Simulation summary

According to revTPSS, C15 ZrFe₂ in Fd-3m has a spin magnetic moment μS on the zirconium atom of 0.38 μ_B and a spin magnetic moment μS on the iron atom of 1.89 μ_B. Measurements on it find an ordered moment of -0.32 μB (single crystal, for Zr, 4.2 K, polarized and unpolarized neutron diffraction) and an ordered moment of 2.11 μB (single crystal, for Fe, 4.2 K, polarized and unpolarized neutron diffraction).

According to LAK, L12 Zr₃Al has a spin magnetic moment μS on the zirconium atom of 0.38 μ_B.

According to LAK, C15 ZrCo₂ in Fd-3m has a spin magnetic moment μS on the zirconium atom of 0.54 μ_B and a spin magnetic moment μS on the cobalt atom of 1.85 μ_B.

At the PBE level, C15b ZrNi₅ shows a spin magnetic moment μS on the zirconium atom of 0.02 μ_B and a spin magnetic moment μS on the nickel atom of 0.28 μ_B.

At the revPBE+D3 level, tetragonal ZrAu₂ in I4/mmm shows a spin magnetic moment μS on the zirconium atom of 0.00 μ_B.

According to r²SCAN0, hexagonal ZrCl₃ in P6₃/mcm has a spin magnetic moment μS on the zirconium atom of 0.31 μ_B.

At the B3LYP level, B2 ZrCo in Pm-3m shows a spin magnetic moment μS on the zirconium atom of 0.32 μ_B and a spin magnetic moment μS on the cobalt atom of 1.69 μ_B.

At the revPBE level, tetragonal Zr₂Co in I4/mcm shows a spin magnetic moment μS on the zirconium atom of 0.00 μ_B and a spin magnetic moment μS on the cobalt atom of 0.00 μ_B.

According to LDA, C15 ZrZn₂ has a spin magnetic moment μS on the zirconium atom of 0.20 μ_B.